DFT results

Within HSE06, Be₂HBO₃F₂ (P1, triclinic) is found to have a volume per atom of 10.3 Å3/atom.

Experimentally, BaCeO3 (Pnma) has a volume of 17.11 Å³/atom (diffraction). BaCeO₃ (Pnma, orthorhombic) was studied in r2SCAN, where its volume per atom equals 17.1 Å3/atom.

Li₂InAlS₄ (Pc, monoclinic) was studied in r2SCAN+rVV10, where its volume per atom equals 21.0 Å3/atom.

Experiment gives KAgCO3 (Ibca) a volume of 14.58 Å³/atom (293 K, diffraction). Within r2SCANh, KAgCO₃ (Ibca, orthorhombic) is found to have a volume per atom of 14.4 Å3/atom.

Within r2SCAN, Li₆Pt₂Sn (R3̄m, rhombohedral) is found to have a volume per atom of 14.7 Å3/atom.

Within r2SCAN, CuMn6AsTe5 (Amm2) is found to have a volume per atom of 22.6 Å3/atom.

In experiments on CoNb2O6 (Pbcn), the volume is 11.32 Å³/atom (diffraction). CoNb₂O₆ (C2/c, monoclinic) was studied in r2SCAN+U, where its volume per atom equals 11.8 Å3/atom.

IrPTe (Pmn21) was studied in r2SCAN+D4, where its volume per atom equals 19.1 Å3/atom.

Within r2SCAN, HfCoBC (P4/nmm, tetragonal) is found to have a volume per atom of 10.3 Å3/atom.

Mg₂Cu₃Si (P6₃/mmc, hexagonal) was studied in PBE, where its volume per atom equals 14.4 Å3/atom.

Within r2SCAN, RbCu₂Br₃ (Cmcm, orthorhombic) is found to have a volume per atom of 28.5 Å3/atom.

Experimentally, BaTiO3 (Pm-3m) has a volume of 12.89 Å³/atom (diffraction). cubic perovskite BaTiO₃ was studied in HSE06, where its volume per atom equals 12.6 Å3/atom.

When Fe3Pt (Pm-3m) is measured, the volume is 12.97 Å³/atom (diffraction). L12 Fe3Pt (Pm-3m) was studied in PBEsol, where its volume per atom equals 12.0 Å3/atom.

Within r2SCAN, Ta₄RuC₃ (P6̄m2, hexagonal) is found to have a volume per atom of 12.6 Å3/atom.

1T-TiSeS (P3m1) was studied in r2SCAN+rVV10, where its volume per atom equals 20.7 Å3/atom.

LuIn (P4/mmm, tetragonal) was studied in r2SCAN, where its volume per atom equals 24.5 Å3/atom.